| crystal | symmetry | system | experimental value | theory | remark | highest-frequency Γ mode without LO–TO splitting [cm^-1] |
|---|---|---|---|---|---|---|
| anatase O2Ti | I41/amd, #141 | -3% (001) biaxial strain | unstrained O2Ti (anatase, I41/amd): highest zone-centre phonon 639 cm⁻¹ (powder, Raman) | GGA-PBE | without LO-TO splitting | 662 |